{"compound": "BaPb₃SnS₅", "space_group": "R3m, rhombohedral", "method": "r2SCAN+rVV10", "average volume per atom [Å^3/atom]": 27.1}
{"compound": "LuOBr", "space_group": "Pmmn", "observed": "LuOBr (P4/nmm): volume = 19.73 Å³/atom (293 K, diffraction)", "method": "r2SCAN+D4", "average volume per atom [Å^3/atom]": 22.8}
{"compound": "B2 YAu", "space_group": "Pm3̄m, cubic", "observed": "volume = 22.54 Å³/atom (diffraction)", "method": "DFT (r2SCAN)", "average volume per atom [Å^3/atom]": 23.0}
{"compound": "BaAcSb", "space_group": "I4/mmm, tetragonal", "method": "r2SCAN+rVV10", "average volume per atom [Å^3/atom]": 40.7}
{"compound": "KTm₂PS₂", "space_group": "P3̄m1, trigonal", "method": "DFT (r2SCAN)", "average volume per atom [Å^3/atom]": 23.9}
{"compound": "NaTaCl₆", "space_group": "P4₂/mcm, tetragonal", "observed": "NaTaCl6 (P21/c): volume = 26.33 Å³/atom (diffraction)", "method": "DFT (r2SCAN)", "average volume per atom [Å^3/atom]": 26.5}
{"compound": "Mg₂PdPt₄Zn₃", "space_group": "Pmmm, orthorhombic", "method": "DFT (PBEsol)", "average volume per atom [Å^3/atom]": 14.4}
{"compound": "SrNb2S4", "space_group": "Imm2", "method": "DFT (r2SCAN)", "average volume per atom [Å^3/atom]": 21.3}